C7H4N2F2 (P-1): calculated and measured properties

### Volume
| source | value | notes |
|---|---|---|
| r²SCAN+rVV10 | 10.43 Å³/atom | calculated |
| expt. | 11.32 Å³/atom | 150 K, diffraction |